Calculated properties

- NHS2O4Cl2 (space group P21/c): r2SCAN+rVV10 volume 16 Å³ per atom [experiment: volume = 16.59 Å³/atom (diffraction)]
- Ti2Ni3Si4 (space group Cmce): DFT (r2SCAN) absorption of a small sphere in water (400 to 700 nm) 12 μm²/μm³, absorption of a small sphere in water (700 to 1350 nm) 5.0 μm²/μm³
- KNp(AsO4)2 (space group C2/m): r2SCAN+U volume 17 Å³ per atom
- CrMn2Co (space group Fm-3m): DFT (r2SCAN) interband ε2 (0.5 eV) 25, interband ε2 (0.75 eV) 14, interband ε2 (1 eV) 11, interband ε2 (1.25 eV) 9.3, interband ε2 (1.5 eV) 14, interband ε2 (2 eV) 28
- Hg3GeS2F6 (space group C2/m): DFT (r2SCAN) distance to the next valence band 0.12 eV
- BiAlSeCl4 (space group I-4): hybrid DFT (HSE06) calculated least direct gap 3.44 eV, calculated band gap with spin-orbit coupling 2.16 eV, calculated least direct gap with spin-orbit coupling 2.19 eV
- LaNi2SnP (space group P4/nmm): DFT (r2SCAN) nearest neighbours (Ni–P) 2.31 Å, nearest neighbours (Ni–Sn) 2.53 Å, nearest neighbours (La–Ni) 3.09 Å
- Li2Tl(CO3)(PO4) (space group P21/m): hybrid DFT (HSE06) calculated least direct gap 3.48 eV, calculated band gap with spin-orbit coupling 3.34 eV, calculated least direct gap with spin-orbit coupling 3.50 eV